Within r2SCAN+rVV10, Ba2Ca2P2O (space group I4/mmm, No. 139) is found to have a V/N of 25.4 Å³ per atom. La3HgN (space group Pm-3m, No. 221) was studied in r²SCAN, where its V/N equals 26.6 Å³ per atom. Within r²SCAN, Ti3MoAl2 (space group P-3m1, No. 164) is found to have a V/N of 15.9 Å³ per atom. Within r²SCAN, LaGeS3 (space group P21/c) is found to have a V/N of 24.1 Å³ per atom. Within r²SCAN, Cu10Hg3Cd2Sn5S20 (space group C2) is found to have a V/N of 21.3 Å³ per atom. Within r2SCAN+U, Sr16CdCo7Te8O48 (space group P-1, No. 2) is found to have a V/N of 12.8 Å³ per atom. lutetium tetraboride (LuB4) (space group P4/mbm, No. 127) was studied in r2SCAN+rVV10, where its V/N equals 9.7 Å³ per atom. Within r2SCAN+rVV10, CdBeTe2 (space group I-42d) is found to have a V/N of 27.8 Å³ per atom. Within r²SCAN, Zr6Ta6N (space group Fd-3m) (no spin) is found to have a V/N of 19.3 Å³ per atom. Within HSE06, BiInS2 (space group P21/m) is found to have a V/N of 26.5 Å³ per atom. sphalerite-type zinc polonide was studied in B3LYP, where its V/N equals 33.8 Å³ per atom. As measured, it has a volume of 31.39 Å³/atom (diffraction). Within r2SCAN+rVV10, Ti4SnSe8 (space group P-3m1, No. 164) is found to have a V/N of 24.4 Å³ per atom. PZT 50/50 (Pb2ZrTiO6) (space group P4mm, No. 99) was studied in HSE06, where its V/N equals 13.8 Å³ per atom. Within r²SCAN, Sb12SiO20 (space group I23, No. 197) is found to have a V/N of 14.8 Å³ per atom. Y5AuTe4 (space group I4/m, No. 87) was studied in r2SCAN+rVV10, where its V/N equals 28.6 Å³ per atom. Within r²SCAN, MoPt3 (space group Pm-3m, No. 221) is found to have a V/N of 15.4 Å³ per atom. Within r²SCAN, Sr2InTaO6 (space group I4/m, No. 87) is found to have a V/N of 13.4 Å³ per atom. Experiment gives Sr2InTaO6 (I4/m) a volume of 13.68 Å³/atom (diffraction). Within r2SCAN+U, Zn2WO4 (space group C2/c, No. 15) is found to have a V/N of 13.4 Å³ per atom. Ba9Nb10O30 (space group P-1, No. 2) was studied in HSE06, where its V/N equals 13.7 Å³ per atom. Within HSE06, Ca2ZrTiSi2O10 (space group P-1, No. 2) is found to have a V/N of 12.1 Å³ per atom. Within r²SCAN, MnCoCuGe2 (space group Pmma, No. 51) is found to have a V/N of 13.5 Å³ per atom. Within r²SCAN, ScRuP (space group Pnma, No. 62) is found to have a V/N of 15.0 Å³ per atom. La4Ga2O (space group I4/mmm, No. 139) was studied in r²SCAN, where its V/N equals 27.8 Å³ per atom. Pb3UO6 (space group Pnma, No. 62) was studied in r²SCAN, where its V/N equals 17.6 Å³ per atom. When Pb3UO6 (Pnma) is measured, the volume is 17.39 Å³/atom (diffraction). AuBe5-type ZrNi5 was studied in r²SCAN, where its V/N equals 12.2 Å³ per atom. Within r²SCAN, orthorhombic zirconium ruthenium phosphide is found to have a V/N of 15.3 Å³ per atom. tetradymite-type Sb2Te2Se was studied in r2SCAN+D4, where its V/N equals 31.3 Å³ per atom. In experiments on it, the volume is 30.32 Å³/atom (302 K, diffraction). TmCuGa (space group Imm2, No. 44) was studied in r²SCAN, where its V/N equals 18.0 Å³ per atom. BiAl16Sb15O48 (space group R3, No. 146) was studied in optB86b-vdW, where its V/N equals 14.2 Å³ per atom. Within r2SCAN+rVV10, Zr2Zn3Al (space group Pmm2, No. 25) is found to have a V/N of 17.1 Å³ per atom. Ag7FeCr8Zr8S32 (space group Fmm2, No. 42) was studied in r²SCAN, where its V/N equals 20.4 Å³ per atom. LaIn3S6 (space group P2_1/m, No. 11) was studied in HSE06, where its V/N equals 22.5 Å³ per atom.